First-principles data

Chevrel-phase Mo6Se8Tl was studied in derived from a Pourbaix diagram (r2SCAN, with tabulated energies of ions and oxides), where its max. ΔG_pbx per Mo atom (pH 0, −0.2 to 0.2 V) equals 0.65 eV.